Computed values

| Compound | Symmetry | Case | observed | Functional | Volume [Å³ per atom] |
|---|---|---|---|---|---|
| Cu4(SO4)Te | P1 | - | - | r2SCAN+rVV10 | 13 |
| WTaAlO₇ | C2 | no spin | - | r2SCAN+rVV10 | 11 |
| Rh₅V₃Ba | P-1 | - | - | r2SCAN | 18 |
| TcMn2Os | Pmm2 | no spin | - | r2SCAN | 12 |
| NbScNi₂O₆ | P-1 | - | - | r2SCAN+U | 11 |
| Ba2MnAlN3 | P-1 | - | - | r2SCAN | 17 |
| Ga₅Ti₃Ba | Cm | - | - | r2SCAN | 20 |
| AlHf₆P₂ | Pnnm | - | - | r2SCAN+rVV10 | 19 |
| Sr₂SbF | Pmmn | - | - | r2SCAN | 30 |
| Hg₅Pd₃Te | P-4m2 | - | - | r2SCAN+rVV10 | 22 |
| InCd₂LiTe₄ | I-42m | - | - | HSE06 | 34 |
| Sc3In2N5 | Pm | - | - | r2SCAN | 13 |
| SnCo₂O₅ | C2/c | no spin | - | r2SCAN+U+rVV10 | 10 |
| orthorhombic BeSiN2 | Pna21 | - | volume 8.36 Å³/atom (diffraction) | HSE06 | 8 |
| Be₃Mn₅Si₇ | Fmm2 | - | - | r2SCAN | 10 |
| GaSiAsO₅ | P2₁ | - | - | r2SCAN+rVV10 | 13 |
| Bi₂CaSiO₆ | P2₁2₁2₁ | - | - | r2SCAN | 15 |
| Hf2Se3 | Cc | - | - | r2SCAN | 23 |
| AlCuYP | P4/nmm | - | - | r2SCAN+rVV10 | 18 |
| GaMn₃NbHf | P6₃mc | - | - | r2SCAN | 15 |
| PO₂ | Cmce | - | - | r2SCAN+rVV10 | 12 |
| Ge2Te | P63/mmc | - | - | r2SCAN+rVV10 | 23 |
| RuCrFe₂O₆ | R3 | - | - | r2SCAN+U | 10 |
| RuScAg₂O₅ | I4mm | - | - | r2SCAN | 13 |